{"formula": "Au4Cu3In", "sg": "I4/mmm", "case": "+1.6% uniaxial strain along [100]", "xc": "DFT-r2SCAN", "cell parameter along the c axis [Å]": 14.19, "density [g/cm^3]": 14.40, "avg. NN distance rNN [Å]": 2.708, "shortest In–neighbor distance in the first coordination shell [Å]": 2.838, "distance from indium to the furthest atom in its first coordination sphere [Å]": 2.980, "mean transverse normal strain [%]": -0.742}
{"formula": "RbBrF2", "sg": "#166", "xc": "DFT-HSE06", "remark": "doubtful: two programs disagree under PBEsol", "cell parameter along the c axis [Å]": 18.38}
{"formula": "Tl2O", "sg": "#166", "case": "-0.75% strain applied along the [11-20] axis", "experiment": "unstrained Tl2O (R-3m): density 10.45 g/cm³; unstrained Tl2O (anti-CdI2 polytype, rhombohedral, R-3m): a = 3.516, c = 37.84 Å", "xc": "r2SCAN+D3(BJ)", "cell parameter along the c axis [Å]": 38.44, "density [g/cm^3]": 10.30, "avg. NN distance rNN [Å]": 2.527, "shortest Tl–neighbor distance in the first coordination shell [Å]": 2.526, "distance from thallium to the furthest atom in its first coordination sphere [Å]": 2.541, "mean transverse normal strain [%]": 0.240}
{"formula": "tetragonal Pt2Si", "case": "(100) biaxial strain, ε = +3.6%", "experiment": "unstrained Pt2Si (α, ZrH2 type, I4/mmm): density 15.196 g/cm³ (at 34 at.% Si, X-ray density); unstrained Pt2Si (I4/mmm): a = 3.948, c = 5.963 Å (diffraction)", "xc": "DFT-r2SCAN", "cell parameter along the c axis [Å]": 6.179, "density [g/cm^3]": 14.61, "avg. NN distance rNN [Å]": 2.455, "shortest Si–neighbor distance in the first coordination shell [Å]": 2.455, "distance from silicon to the furthest atom in its first coordination sphere [Å]": 2.543, "lattice strain Δd/d0 of the (100) planes [%]": -4.430}
{"formula": "ScWFe", "sg": "#74", "xc": "DFT-PBEsol", "remark": "doubtful", "cell parameter along the c axis [Å]": 6.936}
{"formula": "In3Se4", "sg": "#166", "case": "-1.2% strain applied along the [1-100] axis", "experiment": "unstrained In3Se4 (layered rhombohedral, R-3m): a = 3.964, c = 39.59 Å", "xc": "r2SCAN+D3(BJ)", "cell parameter along the c axis [Å]": 38.42, "density [g/cm^3]": 6.246, "avg. NN distance rNN [Å]": 2.714, "shortest In–neighbor distance in the first coordination shell [Å]": 2.639, "distance from indium to the furthest atom in its first coordination sphere [Å]": 2.828, "mean transverse normal strain [%]": 0.369}
{"formula": "PtS", "sg": "P42/m", "case": "+2% biaxial strain in the (100) plane", "experiment": "unstrained PtS (cooperite, P42/mmc): density 10.254 g/cm³ (X-ray)", "xc": "DFT-HSE06", "cell parameter along the c axis [Å]": 6.725, "density [g/cm^3]": 10.87, "avg. NN distance rNN [Å]": 2.329, "shortest Pt–neighbor distance in the first coordination shell [Å]": 2.310, "distance from platinum to the furthest atom in its first coordination sphere [Å]": 2.375, "lattice strain Δd/d0 of the (100) planes [%]": -2.012}
{"formula": "C12H12Cl4N2Pd", "sg": "P-1", "xc": "r2SCAN+D3(BJ)", "remark": "doubtful", "cell parameter along the c axis [Å]": 8.206}
{"formula": "ordered W0.75Mo0.25O3", "sg": "#107", "case": "-2.4% strain applied along the [100] axis", "xc": "DFT-r2SCAN", "cell parameter along the c axis [Å]": 8.099, "density [g/cm^3]": 6.273, "avg. NN distance rNN [Å]": 1.807, "shortest Mo–neighbor distance in the first coordination shell [Å]": 1.714, "distance from molybdenum to the furthest atom in its first coordination sphere [Å]": 1.900, "mean transverse normal strain [%]": 0.684}
{"formula": "CuBS2", "sg": "#122", "case": "(100) biaxial strain, ε = +0.8%", "experiment": "unstrained CuBS2 (I-42d): a = 5.044, c = 8.947 Å (powder X-ray diffraction)", "xc": "DFT-HSE06", "cell parameter along the c axis [Å]": 9.020, "density [g/cm^3]": 4.037, "avg. NN distance rNN [Å]": 2.030, "shortest S–neighbor distance in the first coordination shell [Å]": 1.940, "distance from sulfur to the furthest atom in its first coordination sphere [Å]": 1.946, "lattice strain Δd/d0 of the (100) planes [%]": -0.761}
{"formula": "FePdS2", "sg": "P-6m2", "case": "-2% uniaxial strain along [0001]", "xc": "DFT-PBEsol", "remark": "doubtful", "cell parameter along the c axis [Å]": 7.123, "shortest S–neighbor distance in the first coordination shell [Å]": 2.219, "distance from sulfur to the furthest atom in its first coordination sphere [Å]": 2.230}
{"formula": "C26H18N4Ni", "sg": "#36", "experiment": "a = 20.428, b = 12.905, c = 6.973 Å (150 K, diffraction, on the paper's own axes)", "xc": "r2SCAN+rVV10", "remark": "doubtful", "cell parameter along the c axis [Å]": 6.836}
{"formula": "hexagonal close-packed Ni", "case": "(10-10) biaxial strain, ε = -2%", "experiment": "unstrained Ni (cubic, Fm-3m): density 8.9 g/cm³ (293 K); unstrained Ni (α, hcp, P63/mmc): a = 2.495, c = 4.088 Å (298 K)", "xc": "DFT-PBEsol", "cell parameter along the c axis [Å]": 3.940, "density [g/cm^3]": 9.581, "avg. NN distance rNN [Å]": 2.395, "shortest Ni–neighbor distance in the first coordination shell [Å]": 2.395, "distance from nickel to the furthest atom in its first coordination sphere [Å]": 2.467, "lattice strain Δd/d0 of the (10-10) planes [%]": 1.915}
{"formula": "SnNS3", "sg": "R-3", "case": "-2.4% uniaxial strain along [11-20]", "xc": "r2SCAN+rVV10", "cell parameter along the c axis [Å]": 21.72, "density [g/cm^3]": 3.810, "avg. NN distance rNN [Å]": 1.890, "shortest N–neighbor distance in the first coordination shell [Å]": 1.684, "distance from nitrogen to the furthest atom in its first coordination sphere [Å]": 1.700, "mean transverse normal strain [%]": 1.147}
{"formula": "BaCu2P2", "sg": "#139", "case": "(100) biaxial strain, ε = +2.4%", "xc": "DFT-r2SCAN", "cell parameter along the c axis [Å]": 12.31, "density [g/cm^3]": 5.438, "avg. NN distance rNN [Å]": 2.548, "shortest Ba–neighbor distance in the first coordination shell [Å]": 3.396, "distance from barium to the furthest atom in its first coordination sphere [Å]": 3.713, "lattice strain Δd/d0 of the (100) planes [%]": -1.180}
{"formula": "UNi2Ge2", "sg": "#139", "case": "(100) biaxial strain, ε = +2%", "experiment": "unstrained UNi2Ge2 (I4/mmm): a = 4.106, c = 9.464 Å (diffraction)", "xc": "DFT-PBEsol", "cell parameter along the c axis [Å]": 9.783, "density [g/cm^3]": 10.64, "avg. NN distance rNN [Å]": 2.486, "shortest Ge–neighbor distance in the first coordination shell [Å]": 2.339, "distance from germanium to the furthest atom in its first coordination sphere [Å]": 2.464, "lattice strain Δd/d0 of the (100) planes [%]": -2.449}
{"formula": "In4Ga2Se5S", "sg": "#156", "case": "-2.4% strain applied along the [1-100] axis", "xc": "HSE06+D3", "remark": "doubtful: the cell may not be fully relaxed", "cell parameter along the c axis [Å]": 25.24, "mean transverse normal strain [%]": 0.486}